Computed values

orthorhombic Al4 As5 Ga1 (No. 44) was studied in MACE-MPA-0+D3(BJ) (machine-learned potential), where its volume equals 22.8 Å³/atom.
Within PBE, rhombohedral Hg1 S3 Se2 Zn4 (No. 160) is found to have a lowest optical phonon at the zone centre (negative if imaginary) of 19.90 cm⁻¹.
Within PBEsol, vacancy-ordered double perovskite cesium tin(IV) chloride (on the lattice of Tl2SnCl6) is found to have an electron effective mass of 0.42 m_e.
Within PBEsol, B2 PdCu (Pm-3m) (at 6 GPa) is found to have a lattice constant a of 2.933 Å, a density of 11.19 g/cm³, a mean distance to the nearest neighbour of 2.540 Å, a shortest distance from Cu to its first shell of neighbours of 2.540 Å, a longest distance from Cu to its first shell of neighbours of 2.540 Å and a change in volume of -2.951 %. As measured, PdCu (CsCl type (B2), Pm-3m) at ambient pressure has a = 2.995 Å.
Within PBE, rhombohedral aluminium carbide (No. 166) (+4.5% biaxial strain in the (0001) plane) is found to have a lowest optical phonon at the zone centre (negative if imaginary) of 169.6 cm⁻¹.
zinc-blende CdTe (F-43m) (-3% uniaxial strain along [111]) was studied in PBE, where its volume equals 35.8 Å³/atom. In the lab, unstrained CdTe (F-43m) shows a volume of 34.01 Å³/atom (diffraction).
orthorhombic In2 N3 Sc1 (No. 36) (+0.5% uniaxial strain along [001]) was studied in PBEsol, where its volume equals 15.3 Å³/atom.
tetragonal Pb2 Pd2 Yb1 (No. 139) (at 1.5 GPa) was studied in PBEsol, where its volume equals 23.8 Å³/atom.
Within PBE, rhombohedral As1 Br1 Mg2 (No. 160) (at 2 GPa) is found to have a lowest optical phonon at the zone centre (negative if imaginary) of 47.40 cm⁻¹.
Within MACE-MPA-0 (machine-learned potential), tetragonal Au1 O6 P1 Zr2 (No. 123) (remark: without LO-TO splitting) is found to have a highest zone-center phonon of 709 cm-1.
Within PBE, cubic As1 Ga4 P3 (No. 215) (+1.2% uniaxial strain along [110]) is found to have a volume of 21.7 Å³/atom.
zinc-blende SiGe (F-43m) was studied in HSEsol, where its theoretical smallest direct gap equals 2.191 eV.
Within r2SCAN, trigonal C1 N2 V6 (No. 149) (on the lattice of Ta6CN2) is found to have a density of states within about 0.2 eV of the Fermi level of 0.732 states/eV per atom.
tetragonal Ge2 Pb1 V1 (No. 115) (on the lattice of PbSiGe2) was studied in optB86b-vdW, where its magnetic moment equals 0.16 μB/atom.
Within PBEsol, rhombohedral B2 Ga3 N1 P4 (No. 160) (+4.5% shear strain between [0001] and [11-20]) is found to have an energy relative to the unstrained cell of 5.897 meV/atom and a shear stress of 2.760 GPa.
Within PBE, orthorhombic Al3 Ga1 Zn2 (No. 47) (at 3 GPa) is found to have a volume of 18.0 Å³/atom.
A free-standing 2D crystal of Sb1 Sc1 Se1 Te2 (+2.4% biaxial strain in its plane) was studied in PBEsol (remark: doubtful), where its electron affinity equals 5.16 eV.
Within PBE, rhombohedral Cu1 F4 Sc1 (No. 166) is found to have an electron effective mass of 0.60 m_e.
monoclinic Mo5 N8 Nb3 (No. 8) (+1.6% uniaxial strain along [100], other dimensions held) was studied in PET-MAD-S 1.6 (machine-learned potential), where its energy relative to the unstrained cell equals -2.311 meV/atom and its uniaxial stress, positive in tension equals 2.936 GPa.
Within GW (G0W0 from LDA), 2H-molybdenum ditelluride (No. 194) (-1% biaxial strain in the (0001) plane) is found to have a theoretical band gap of 1.04 eV. Experiment gives unstrained MoTe2 (2H, P63/mmc) a band gap of 0.88 eV (300 K, infrared measurement at ambient conditions).
Within PBE, rhombohedral lanthanum manganite (spins ferromagnetic) (remark: doubtful: it includes the strain energy of another functional's geometry) is found to have a formation energy of -2.73 eV/atom. In experiments on LaMnO3 (Pnma), the formation enthalpy is -1425 kJ/mol (298.15 K, experimental standard enthalpy).
KAgGeF6 (F-43m) was studied in PBE+D3(BJ) (remark: doubtful), where its hole mass (harmonic mean over directions) equals 2.605 m_e.
monoclinic Ge1 Ni3 O4 (No. 8) (+2% uniaxial strain along [001], other dimensions held) was studied in rev-vdW-DF2, where its density of states within about 0.2 eV of the Fermi level equals 0.494 states/eV per atom, its spin polarisation near the Fermi level equals -13.67 %, its largest spin moment on one atom equals 1.425 μB, its energy relative to the unstrained cell equals 2.296 meV/atom and its uniaxial stress, positive in tension equals 2.555 GPa.
Within PBEsol, orthorhombic F4 Fe1 K1 Na1 (No. 38) is found to have a magnetic moment of 0.00 μB/atom.
Within PBEsol, trigonal Cd1 Se2 Zn1 (No. 156) is found to have a volume of 25.1 Å³/atom.
Within r2SCAN, tetragonal Ru2 Ti1 W1 (No. 123) (-3% biaxial strain in the (001) plane) is found to have a volume of 14.2 Å³/atom.
orthorhombic Ca1 O3 Pt1 (No. 63) was studied in SevenNet-0 (machine-learned potential), where its volume equals 11.8 Å³/atom. Experiment gives it a volume of 11.40 Å³/atom (diffraction).
27R-silicon carbide (+0.5% biaxial strain in the (0001) plane) was studied in PBEsol, where its theoretical smallest direct gap equals 3.066 eV. Measurements on unstrained SiC (cubic, F-43m) find a smallest direct gap of 6.0 eV (300 K).
Within HSEsol, tetragonal hafnium titanate (HfTiO<sub>4</sub>) (No. 119) (+2.25% shear strain between [110] and [001]) (remark: doubtful: the cells may differ in a second way, such as a distortion that only some of them made, so their differences needn't come from the stated change) is found to have a theoretical smallest direct gap of 4.325 eV.
monoclinic indium monoselenide was studied in LDA (VWN), where its theoretical smallest direct gap equals 1.117 eV. Experiment gives InSe (rhombohedral, R3m) a smallest direct gap of 1.35 eV.
Within PBE, orthorhombic Al3 As1 Sb2 (No. 44) is found to have a formation energy of -0.26 eV/atom.
Within PBEsol, hexagonal Co1 Mn1 Sc12 Te4 (No. 189) (+1.5% biaxial strain in the (0001) plane) is found to have a volume of 21.3 Å³/atom.